BiInO₃ [R3c, No. 161] / r²SCAN / largest principal effective mass of holes 2.98 m₀ / splitting between the top two valence bands at the VBM 0.01 eV / minimum energy separation to the next conduction band for states near the CBM 0.77 eV / smallest energy separation to the next band among states near the valence band maximum 0.00 eV
Ga₂PSe [P3̄m1, No. 164] / r²SCAN / largest principal effective mass of holes 1.50 m₀ / splitting between the top two valence bands at the VBM 0.59 eV / minimum energy separation to the next conduction band for states near the CBM 0.68 eV / smallest energy separation to the next band among states near the valence band maximum 0.49 eV / avg. in-plane m_h* from r2SCAN 1.50 m₀
Ca₃AsN [Pnma, No. 62] / r²SCAN / largest principal effective mass of holes 0.60 m₀ / splitting between the top two valence bands at the VBM 0.03 eV / minimum energy separation to the next conduction band for states near the CBM 0.00 eV / smallest energy separation to the next band among states near the valence band maximum 0.00 eV / splitting between the spin-up and spin-down conduction band minima 0.00 eV / energy separation between the VBM and the opposite-spin valence band edge 0.00 eV
Hg₂SiSe₄ [I4̄, No. 82] / r²SCAN+rVV10 / largest principal effective mass of holes 5.31 m₀ / splitting between the top two valence bands at the VBM 0.65 eV / minimum energy separation to the next conduction band for states near the CBM 1.05 eV / smallest energy separation to the next band among states near the valence band maximum 0.00 eV / splitting between the spin-up and spin-down conduction band minima 0.00 eV / energy separation between the VBM and the opposite-spin valence band edge 0.00 eV
Ag₂CuTaSe₄ [P4̄2m, No. 111] / PBE / largest principal effective mass of holes 2.86 m₀ / DOS effective mass m_d* for holes 1.21 m₀ / splitting between the top two valence bands at the VBM 0.09 eV / smallest energy separation to the next band among states near the valence band maximum 0.03 eV
Zn₂GaSbO₆ [R3, No. 146] / r²SCAN / largest principal effective mass of holes 4.85 m₀ / splitting between the top two valence bands at the VBM 0.37 eV / minimum energy separation to the next conduction band for states near the CBM 4.20 eV / smallest energy separation to the next band among states near the valence band maximum 0.00 eV
VOBr [Pmmn, No. 59] / r²SCAN+rVV10 / largest principal effective mass of holes 33.44 m₀ / splitting between the top two valence bands at the VBM 0.24 eV / minimum energy separation to the next conduction band for states near the CBM 0.03 eV / smallest energy separation to the next band among states near the valence band maximum 0.00 eV
Zn₂P₂S₆ [C2/m, No. 12] / r²SCAN / largest principal effective mass of holes 12.14 m₀ / splitting between the top two valence bands at the VBM 0.78 eV / smallest vertical energy difference between the electron band and the next band near the CB edge 1.22 eV / smallest energy separation to the next band among states near the valence band maximum 0.44 eV
MgAs₂O₄ [P2₁/c, No. 14] / r²SCAN / largest principal effective mass of holes 13.71 m₀ / splitting between the top two valence bands at the VBM 0.09 eV / minimum energy separation to the next conduction band for states near the CBM 0.00 eV / smallest energy separation to the next band among states near the valence band maximum 0.00 eV / splitting between the spin-up and spin-down conduction band minima 0.00 eV / energy separation between the VBM and the opposite-spin valence band edge 0.00 eV
InOCl [Pmmn, No. 59] / r²SCAN+rVV10 / largest principal effective mass of holes 15.4 m₀ / splitting between the top two valence bands at the VBM 0.00 eV / minimum energy separation to the next conduction band for states near the CBM 2.57 eV / smallest energy separation to the next band among states near the valence band maximum 0.00 eV / lightest in-plane electron effective mass 0.30 m₀ / in-plane electron effective mass anisotropy ratio (max/min) 1.1
half-Heusler HfCoSb / r²SCAN / largest principal effective mass of holes 1.21 m₀ / splitting between the top two valence bands at the VBM 0.00 eV / minimum energy separation to the next conduction band for states near the CBM 1.10 eV / smallest energy separation to the next band among states near the valence band maximum 0.00 eV
TlBO₃ [R3̄c, No. 167] / r²SCAN / largest principal effective mass of holes 2.36 m₀ / splitting between the top two valence bands at the VBM 0.78 eV / minimum energy separation to the next conduction band for states near the CBM 3.28 eV / smallest energy separation to the next band among states near the valence band maximum 0.46 eV
GaAlS₃ [Cc, No. 9] / r²SCAN+rVV10 / largest principal effective mass of holes 6.12 m₀ / splitting between the top two valence bands at the VBM 0.84 eV / minimum energy separation to the next conduction band for states near the CBM 0.14 eV / smallest energy separation to the next band among states near the valence band maximum 0.53 eV
KLaCdO₃ [R3m, No. 160] / r²SCAN / largest principal effective mass of holes 25.02 m₀ / splitting between the top two valence bands at the VBM 0.00 eV / minimum energy separation to the next conduction band for states near the CBM 3.24 eV / smallest energy separation to the next band among states near the valence band maximum 0.00 eV
anti-Ruddlesden-Popper Sr₄Sb₂O [I4/mmm, No. 139] / r²SCAN / largest principal effective mass of holes 1.68 m₀ / splitting between the top two valence bands at the VBM 0.00 eV / minimum energy separation to the next conduction band for states near the CBM 0.43 eV / smallest energy separation to the next band among states near the valence band maximum 0.00 eV / splitting between the spin-up and spin-down conduction band minima 0.00 eV / energy separation between the VBM and the opposite-spin valence band edge 0.00 eV
Ca₃In₂As₄ [Pnnm, No. 58] / r²SCAN+rVV10 / largest principal effective mass of holes 0.73 m₀ / splitting between the top two valence bands at the VBM 0.16 eV / minimum energy separation to the next conduction band for states near the CBM 0.15 eV / smallest energy separation to the next band among states near the valence band maximum 0.08 eV / splitting between the spin-up and spin-down conduction band minima 0.00 eV / energy separation between the VBM and the opposite-spin valence band edge 0.00 eV
2H-MoSe₂ / r²SCAN / largest principal effective mass of holes 1.06 m₀ / splitting between the top two valence bands at the VBM 0.82 eV / minimum energy separation to the next conduction band for states near the CBM 0.00 eV / smallest energy separation to the next band among states near the valence band maximum 0.30 eV / mean effective mass m* of the heavier charge carrier 1.05 m₀ [experimental value: MoSe2 (P63/mmc): hole mass = 0.6 m_e (monolayer, 80 K, micro-ARPES)]
Th₂WTeO₁₀ [P1̄, No. 2] / r²SCAN / largest principal effective mass of holes 5.85 m₀ / splitting between the top two valence bands at the VBM 0.10 eV / minimum energy separation to the next conduction band for states near the CBM 0.37 eV / smallest energy separation to the next band among states near the valence band maximum 0.04 eV / splitting between the spin-up and spin-down conduction band minima 0.00 eV / energy separation between the VBM and the opposite-spin valence band edge 0.00 eV
GaTeCl [Pnnm, No. 58] / r²SCAN / largest principal effective mass of holes 2.32 m₀ / splitting between the top two valence bands at the VBM 0.18 eV / minimum energy separation to the next conduction band for states near the CBM 0.00 eV / smallest energy separation to the next band among states near the valence band maximum 0.00 eV / avg. in-plane m_h* from r2SCAN 0.36 m₀
HgAu₂I₄ [C222, No. 21] / r²SCAN+rVV10 / largest principal effective mass of holes 4.66 m₀ / splitting between the top two valence bands at the VBM 0.67 eV / minimum energy separation to the next conduction band for states near the CBM 1.69 eV / smallest energy separation to the next band among states near the valence band maximum 0.60 eV / maximum electron or hole effective mass over all directions 4.66 m₀ / greater of the density-of-states masses m_de and m_dh 0.74 m₀
Tl2BaW2O8 [R-3m] / r²SCAN / largest principal effective mass of holes 2.54 m₀ / splitting between the top two valence bands at the VBM 0.77 eV / minimum energy separation to the next conduction band for states near the CBM 0.23 eV / smallest energy separation to the next band among states near the valence band maximum 0.51 eV
romarchite (SnO) / r²SCAN / largest principal effective mass of holes 2.28 m₀ / splitting between the top two valence bands at the VBM 3.00 eV / minimum energy separation to the next conduction band for states near the CBM 0.00 eV / smallest energy separation to the next band among states near the valence band maximum 3.00 eV / r2SCAN mean in-plane electron effective mass m_e* 0.22 m₀
LiGe₂N₃ [Cmc2₁, No. 36] / PBEsol / largest principal effective mass of holes 6.94 m₀ / DOS effective mass m_d* for holes 3.99 m₀ / splitting between the top two valence bands at the VBM 0.06 eV / smallest energy separation to the next band among states near the valence band maximum 0.00 eV
Rb₂PbO₃ [Cmc2₁, No. 36] / a calculation of effective masses (r²SCAN on HSE06's structure, without spin-orbit coupling) (remark: or more) / largest principal effective mass of holes 50 m₀